{"formula": "Cr-Pd-Au compound CrPd2Au6", "sg": "C2/m", "case": "(0 1 0) face, 7.9 Å thick layer", "xc": "TASK", "remark": "not the ground state", "calculated bandgap energy [eV]": 0.00}
{"formula": "Al4 As3 In2 P3", "sg": "P3m1", "case": "Ge atom occupying an In lattice site (Ge_In) (next to 3 As and 1 P), sublattice concentration 1/8", "xc": "PBEsol", "remark": "doubtful: the moment doesn't fit the electron count, so bands are partly filled on this k-mesh", "net spin magnetic moment per cell [μ_B]": 0.556, "max. atomic spin moment ms [μ_B]": 0.069}
{"formula": "actinium thallium selenide (AcTlSe2)", "sg": "R-3m", "xc": "MACE-MPA-0 (machine-learned potential)", "lowest zone-center optical phonon frequency (negative if imaginary) [cm-1]": 30.05}
{"formula": "Fe-Co compound Fe4Co3", "sg": "R-3m", "case": "(0001) face, 11.3 Å thick layer", "xc": "r²SCAN+rVV10", "total magnetic moment per atom [Bohr magnetons per atom]": 2.44}
{"formula": "strontium lead hafnium oxide (SrPbHf2O6)", "sg": "Cm", "xc": "HSE06", "calculated bandgap energy [eV]": 3.77}
{"formula": "Co-Pt-Ni compound CoPtNi2", "sg": "I-4m2", "xc": "PBEsol", "E_form [eV per atom]": -0.06}
{"formula": "MgZnO2", "sg": "P4/nmm", "case": "(100) surface, 9.0 Å film", "xc": "r2SCAN", "ionization potential [eV]": 4.81}
{"formula": "lead uranium cobalt oxide (Pb2UCoO6)", "sg": "Fm-3m", "xc": "HSE06", "remark": "doubtful", "density of states N(E) averaged over approximately EF ± 0.4 eV [states/eV per atom]": 0.333, "spin polarization P close to the Fermi level [%]": -99.70}
{"formula": "C2 Ca1 Co1 O6", "sg": "R-3", "case": "neutral Co-site vacancy (V_Co), 40-atom supercell, referenced to the pure elements", "xc": "HSE06", "remark": "doubtful: it includes the strain energy of another functional's geometry", "ΔEf [eV]": 6.60}
{"formula": "C49 zirconium disilicide", "xc": "rev-vdW-DF2", "density of states N(E) averaged over approximately EF ± 0.4 eV [states/eV per atom]": 0.281}
{"formula": "MnP-type iron arsenide(0 0 1) surface", "case": "11.8 Å thick layer", "xc": "HSEsol", "remark": "not the ground state", "calculated bandgap energy [eV]": 0.00, "measured": "bulk FeAs (Pnma): band gap = 0 eV (metallic, no gap)"}
{"formula": "calcium lead bromide (CaPb2Br6)", "sg": "C2/m", "case": "two-dimensional crystal, 2L", "xc": "MS1", "ionization potential [eV]": 7.08}
{"formula": "NpS2", "sg": "P4/nmm", "case": "P substituting for S (8-fold site), 1 in 16", "xc": "LDA", "density of states N(E) averaged over approximately EF ± 0.4 eV [states/eV per atom]": 1.913, "spin polarization P close to the Fermi level [%]": 89.01, "net spin magnetic moment per cell [μ_B]": 28.55, "max. atomic spin moment ms [μ_B]": 3.255}
{"formula": "Ca-Ga compound CaGa4", "sg": "P-1", "xc": "r2SCAN", "density of states N(E) averaged over approximately EF ± 0.4 eV [states/eV per atom]": 0.186}
{"formula": "Ba3Si2As4", "sg": "C2/c", "case": "Sb substituting for As (next to 2 Si), 1 in 16", "xc": "HSE06", "calculated max. energy gap near EF [eV]": 1.349, "calculated E_LUMO − E_HOMO [eV]": 1.349}
{"formula": "NiRh2S4", "sg": "I41/amd", "case": "Bi substituting for Ni, 1 in 4", "xc": "MACE-MPA-0 (machine-learned potential)", "ΔE_sub [eV]": 1.53}
{"formula": "Au-Sn-Bi compound Au2SnBi2", "sg": "P21/m", "xc": "SevenNet-l3i5 (machine-learned potential)", "average volume per atom [A^3/atom]": 27.1}
{"formula": "Ga4PAs3", "sg": "P-4m2", "case": "neutral P vacancy, 32-atom cell", "xc": "r2SCAN", "remark": "doubtful", "net spin magnetic moment per cell [μ_B]": 0.333, "max. atomic spin moment ms [μ_B]": 0.041}
{"formula": "CuPd4O8", "sg": "R3m", "xc": "PBEsol", "density of states N(E) averaged over approximately EF ± 0.4 eV [states/eV per atom]": 0.503, "spin polarization P close to the Fermi level [%]": 4.63, "GH [GPa]": 11.00, "Young's modulus (Voigt–Reuss–Hill average) [GPa]": 32.06, "highest Γ-point phonon frequency of the simulation cell [cm-1]": 567.8, "max. atomic spin moment ms [μ_B]": 0.251}
{"formula": "Au1 La1 S1 Te1", "sg": "R-3m", "case": "two-dimensional crystal, 2L", "xc": "vdW-DF", "vacuum work function [eV]": 4.99}
{"formula": "sodium silver lead chloride (Na2AgPbCl6)", "sg": "R3", "case": "Ca atom occupying a Na lattice site (Ca_Na) (site 1 of 2), sublattice concentration 1/8", "xc": "MS-PBEl", "density of states N(E) averaged over approximately EF ± 0.4 eV [states/eV per atom]": 0.305}
{"formula": "Ag-Pd-Al compound Ag5PdAl9", "sg": "R3", "xc": "optB88-vdW", "remark": "doubtful: it includes the strain energy of another functional's geometry", "E_form [eV per atom]": -0.08}
{"formula": "La2CoNiO6", "sg": "R-3", "xc": "HSE12s", "max. atomic spin moment ms [μ_B]": 1.689}
{"formula": "Pr2 S2 Te1", "sg": "I4/mmm", "xc": "PBEsol", "total magnetic moment per atom [Bohr magnetons per atom]": 0.80}
{"formula": "S1 Se1 Sn1", "sg": "C2/c", "case": "two-dimensional crystal, 1 layer thick", "xc": "HISS", "remark": "doubtful", "effective mass of electrons [m_e]": 0.33}
{"formula": "W-Cr compound WCr3", "sg": "Fm-3m", "case": "(1 1 0) face, 10.3 Å thick layer", "xc": "PBEsol", "vacuum work function [eV]": 4.86}
{"formula": "Ru-Pt compound RuPt", "sg": "P4/nmm", "case": "(1 1 0) face, 7.6 Å thick layer", "xc": "WC", "remark": "doubtful: it includes the strain energy of another functional's geometry", "surface energy γ [J/m2]": 3.02}
{"formula": "wolframite-type indium vanadate", "case": "Ru atom occupying an In lattice site (Ru_In), sublattice concentration 1/8", "xc": "N12", "net spin magnetic moment per cell [μ_B]": 0.999, "max. atomic spin moment ms [μ_B]": 0.720}
{"formula": "V3Ru2Fe2", "sg": "R-3m", "xc": "MVS", "remark": "doubtful", "density of states N(E) averaged over approximately EF ± 0.2 eV [states/eV per atom]": 0.959, "spin polarization P close to the Fermi level [%]": -4.67, "max. atomic spin moment ms [μ_B]": 2.782}
{"formula": "Pd-Cu-Sn compound Pd2CuSn", "sg": "P4/mmm", "case": "Pb atom occupying a Sn lattice site (Pb_Sn), sublattice concentration 1/8", "xc": "HSE06", "density of states N(E) averaged over approximately EF ± 0.4 eV [states/eV per atom]": 0.314}
{"formula": "Pd8AgZn2", "case": "(010) film, about 10 Å thick (on the ordered crystal's own axes), with Au for the outermost Pd", "xc": "r2SCAN", "remark": "doubtful", "density of states N(E) averaged over approximately EF ± 0.2 eV [states/eV per atom]": 0.591}
{"formula": "cadmium mercury telluride (CdHg2Te3)", "sg": "Cmc21", "xc": "HSE06", "average volume per atom [A^3/atom]": 35.4}